Computed values

| Crystal | Space group | Theory | Computed band-gap energy [eV] | experimental value |
|---|---|---|---|---|
| CsHS | #99 | r2SCAN | 3.34 | - |
| GaI<sub>5</sub>Sr | #82 | HSE06 | 3.18 | - |
| Ba2Cd2As3 | C2/m | HSE06 | 0.66 | - |
| O<sub>6</sub>Sb<sub>2</sub>W | #14 | r²SCAN+rVV10 | 0.75 | O6Sb2W (P-1): band gap = 2.38 eV (nanostructure, UV-vis absorption edge of a suspension) |
| defect chalcopyrite Ga<sub>2</sub>Te<sub>4</sub>Zn | #82 | HSE06 | 1.80 | band gap = 1.35 eV (defect chalcopyrite, 298 K, structure uncertain) |
| MgO | - | HSE06 | 6.54 | band gap = 7.67 eV (rocksalt, direct) |
| Br<sub>3</sub>CaO<sub>4</sub>Sb<sub>3</sub> | #107 | HSE06 | 1.69 | - |
| Cl<sub>6</sub>Cs<sub>2</sub>KSb | #225 | DD-r²SCANH with spin-orbit coupling | 5.54 | - |
| lithium nitrate | No. 167 | r²SCAN+rVV10 | 3.65 | - |
| F<sub>6</sub>SbTl | #166 | HSE06 | 5.39 | - |
| LuNbO<sub>6</sub>Ti | #1 | HSE06 | 4.49 | - |
| LaSBr | P-62m | HSE06 | 2.42 | - |
| Cl<sub>3</sub>CrCs | #221 | HSE06 | 0.00 | - |
| LiNSr | #160 | HSE06 | 2.13 | - |
| AsCd<sub>3</sub>Cl<sub>3</sub> | #164 | HSE06 | 2.40 | - |
| BaH<sub>3</sub>Li | #221 | HSE06 | 3.28 | - |
| O<sub>4</sub>RhTa | #113 | HSE06 | 3.02 | - |
| GaS<sub>3</sub>Zr | #160 | r²SCAN+rVV10 | 0.68 | - |
| O<sub>4</sub>PdS | #15 | r2SCAN | 1.47 | - |
| layered perovskite Li<sub>2</sub>O<sub>7</sub>SrTa<sub>2</sub> | #139 | HSE06 | 3.69 | band gap = 3.9 eV (powder, diffuse reflectance) |
| CsBiOSe | Cmc21 | HSE06 | 1.58 | - |
| tetragonal AgGaS<sub>2</sub> | - | DD-RSH-CAM with spin-orbit coupling | 2.78 | band gap = 2.73 eV |
| AlCsO<sub>4</sub>Ti | #44 | HSE06 | 5.80 | - |
| rucklidgeite (Bi<sub>2</sub>PbTe<sub>4</sub>) | #166 | HSE06 | 0.94 | band gap = 0.23 eV (an indirect gap, at 17 K, by angle-resolved photoemission, on a single crystal) |
| Zr4PSCl4 | P-3m1 | vdW-DF3-opt2 | 0.00 | - |
| BiCl<sub>5</sub>Hg<sub>4</sub>Se<sub>2</sub> | #14 | HSE06 | 3.06 | band gap = 2.53 eV (powder, diffuse reflectance) |
| K4Au7Ge2 | R-3m | r2SCAN | 0.00 | - |
| BiCsO<sub>7</sub>Ta<sub>2</sub> | #26 | HSE06 | 4.66 | - |
| Br<sub>3</sub>K | #58 | G0W0 with spin-orbit coupling | 4.49 | - |
| C<sub>2</sub>Mg<sub>2</sub>Th | #164 | HSE06+D3 | 1.55 | - |
| Bi<sub>2</sub>O<sub>9</sub>PbTa<sub>2</sub> | #139 | DD-r²SCANH with spin-orbit coupling | 2.93 | - |
| pyrite-type N<sub>2</sub>Pt | - | HSE06 | 2.45 | - |